First-principles data

DFT-LDA run on RbK3Se2 in No. 115 finished: average electron effective mass = 0.29 mₑ
DFT (PBEsol) run on anti-Ruddlesden–Popper Ca4Bi2O, shear strain of +1.5% between the [100] and [001] directions finished: lowest q = 0 optical phonon frequency ν_opt (minus sign if imaginary) = 59.64 cm^-1
PET-MAD-S 1.6 (machine-learned potential) run on MgCdCu in No. 129 finished: ΔHf = -0.05 eV atom⁻¹
r2SCAN meta-GGA run on magnesium orthogermanate in No. 74, +2% strain along the [001] axis, no transverse cell relaxation (remark: without LO-TO splitting) finished: top zone-centre optical mode = 787 cm^-1; vs experiment: unstrained Mg2GeO4 (Fd-3m): highest zone-centre phonon = 777 cm⁻¹ (powder, Raman)
r2SCAN meta-GGA run on La3YTe4F4 in No. 10 (remark: doubtful: the cell and its end members may not have kept one structure) finished: mixing enthalpy with respect to R-3m LaTeF and R-3m YTeF = 44.57 meV/atom
DFT (PBEsol) run on GaAlAsSb in No. 25 finished: cell volume per atom = 25.8 Å3/atom
HSE06 hybrid DFT run on SrRhF6 in No. 148, in the CaRhF6 lattice (remark: doubtful: it relaxed to a cell whose proportions differ from the given one's by over 8%) finished: largest local magnetic moment (spin contribution) = 0.688 Bohr magnetons
PET-MAD-S 1.6+D3(BJ) (machine-learned potential) run on Zr2PbGeS6Se2 in No. 8 finished: lowest q = 0 optical phonon frequency ν_opt (minus sign if imaginary) = 31.72 cm^-1
HSE06 hybrid DFT run on InGa3Al2As6 in No. 25 finished: calculated energy gap = 1.39 eV
HSE06 hybrid DFT run on FePb2 in P42/mnm (remark: not the ground state; doubtful: the cell isn't fully relaxed) finished: ΔHf = 0.40 eV atom⁻¹
r2SCAN+rVV10 run on MgPbCdO2ICl in No. 8 finished: calculated energy gap = 3.21 eV
HSE06 hybrid DFT run on Ti2NiAl3 in No. 166 finished: D(E) averaged from about 0.2 eV below to about 0.2 eV above EF = 0.603 states/eV per atom, isotropic shear modulus μ (Hill approximation) = 103.0 GPa, modulus of elasticity (Hill average) = 247.8 GPa, C11 = 272.0 GPa, C12 = 52.45 GPa, C13 = 77.66 GPa
HSE06 hybrid DFT run on Ti3Nb3Ir2 in No. 155 (remark: doubtful: it includes the strain energy of another functional's geometry) finished: ΔHf = -0.62 eV atom⁻¹
PBE0-1/3 run on Rb2VCl3F in No. 71, +0.8% uniaxial deformation along [001] (remark: not the ground state) finished: net spin moment = 0.43 μ_B/atom
HISS run on Zn4SeS2Te in No. 82, +2% isotropic strain within the (100) plane finished: calculated energy gap = 2.91 eV
r2SCAN meta-GGA run on Cd3Hg2Se5 in No. 160, -0.5% isotropic strain within the (10-10) plane finished: E_strained − E_unstrained = 0.299 meV/atom, ⟨σ∥⟩ (tension positive) = -0.332 GPa
PET-OMAD-S (machine-learned potential) run on Sc3Ru2Rh in P-3m1 finished: S-wave velocity of the polycrystalline material = 2.793 km/s, θD from the mean sound velocity = 369.9 K
r2SCAN meta-GGA run on Sc2CS in No. 160, -1% isotropic strain within the (0001) plane finished: calculated Eg^dir = 0.813 eV
optB88-vdW run on orthorhombic bismuth metasilicate in No. 36, -3% uniaxial deformation along [100] finished: E_strained − E_unstrained = 4.150 meV/atom, applied uniaxial stress (σ > 0 for tension) = -2.986 GPa
HSE06 hybrid DFT run on Sc4Se3STe2 in No. 5, -1% isotropic strain within the (010) plane finished: calculated Eg^dir = 1.953 eV, E_strained − E_unstrained = 2.124 meV/atom, ⟨σ∥⟩ (tension positive) = -1.303 GPa
DFT (PBEsol) run on Mg3TiRh4 in No. 123 finished: lowest q = 0 optical phonon frequency ν_opt (minus sign if imaginary) = 121.2 cm^-1, phonon resistivity ρph perpendicular to c at T = 300 K = 6.619 micro-ohm cm, c-axis electron-phonon resistivity at 300 K = 6.593 micro-ohm cm, electron-phonon coupling strength λ = 0.153, electronic MFP λe (T = 300 K) = 19.95 nm
DFT (PBEsol) run on CdIn2GeSbAs3 in Cm, -0.75% uniaxial strain along [010] finished: lowest q = 0 optical phonon frequency ν_opt (minus sign if imaginary) = 40.11 cm^-1
PBEsol+D3(BJ) run on Ba2MgO2I2 in No. 139 (remark: doubtful: it includes the strain energy of another functional's geometry) finished: ΔHf = -2.49 eV atom⁻¹
HSE03 run on TiSnS3Se in No. 8 finished: calculated energy gap = 0.00 eV
PET-OMAD-S+D3(BJ) (machine-learned potential) run on K2NaSbS2Se2 in No. 42 finished: bulk elastic modulus = 24 GPa
DFT (PBEsol) run on Si5CGe4 in No. 119 (remark: without LO-TO splitting) finished: top zone-centre optical mode = 516 cm^-1
evGW0@r2SCAN run on SrZn2F6 in No. 162 finished: calculated energy gap = 9.34 eV
LDA (VWN) run on vanadium(IV) sulfide in No. 166, +1.6% isotropic strain within the (0001) plane finished: net spin moment = 0.00 μ_B/atom
r2SCAN+rVV10 run on VWS2Te2 in No. 156, in the NbWS2Te2 lattice finished: average nearest-neighbor distance = 2.514 Å, average distance from the V site to its 3 nearest neighbors = 2.372 Å
HSE06 hybrid DFT run on Sr2Cd4AlInSi2 in No. 5, at a pressure of 1 GPa finished: cell volume per atom = 23.6 Å3/atom
PET-OMat-S (machine-learned potential) run on Cu3BiTe4 in I4/mmm finished: isotropic shear modulus μ (Hill approximation) = 21.48 GPa, modulus of elasticity (Hill average) = 57.73 GPa, C11 = 116.3 GPa, C12 = 25.68 GPa, C13 = 30.98 GPa, C33 = 152.6 GPa
HSE06 hybrid DFT run on MgScAuCu in No. 216, in the MgScIrCu lattice finished: calculated energy gap = 0.00 eV